Relaxed structures from a DFT study of Sb on Te's site in TeO2 (P41212)

They can include metastable forms and reference structures, such as a clean host or a free molecule. Learned potentials proposed many of the starting structures, and made any amorphous part.

A periodic cell (32 O and 16 Te atoms), relaxed in DD-RSH-CAM with forces of up to 0.18 eV/Å left:
48
Lattice="-9.6885 0 0 0 -9.6885 0 -4.8443 -4.8443 7.7035" pbc="T T T"
O -7.972 -5.962 0.529
O -3.123 -5.954 0.534
O -7.969 -1.107 0.539
O -3.119 -1.108 0.533
O -8.986 -8.376 1.365
O -4.145 -8.371 1.365
O -8.983 -3.532 1.362
O -4.138 -3.525 1.363
Te -7.455 -7.084 1.904
Te -2.599 -7.08 1.905
Te -7.444 -2.234 1.906
Te -2.595 -2.235 1.901
O -10.958 -10.386 2.45
O -6.123 -5.535 2.444
O -6.12 -10.388 2.451
O -10.971 -5.541 2.453
O -8.544 -11.412 3.299
O -3.691 -11.41 3.298
O -8.543 -6.572 3.301
O -3.702 -6.566 3.296
Te -9.862 -9.877 3.85
Te -5.019 -9.876 3.844
Te -9.869 -5.031 3.846
Te -5.024 -5.031 3.839
O -11.428 -8.589 4.391
O -6.581 -8.598 4.393
O -11.42 -3.744 4.395
O -6.579 -3.741 4.391
O -10.368 -11.009 5.218
O -5.517 -11.014 5.21
O -10.374 -6.167 5.211
O -5.53 -6.171 5.202
Te -11.929 -12.296 5.763
Te -7.083 -12.297 5.757
Te -11.935 -7.461 5.761
Te -7.089 -7.457 5.755
O -13.254 -8.982 6.303
O -8.405 -8.976 6.307
O -13.251 -4.126 6.309
O -8.407 -4.127 6.305
O -5.985 -7.973 7.148
O -10.831 -12.816 7.156
O -5.99 -12.819 7.156
O -10.836 -7.977 7.155
Te -14.35 -14.347 7.694
Te -9.508 -14.341 7.694
Te -14.355 -9.501 7.696
Te -9.505 -9.498 7.698
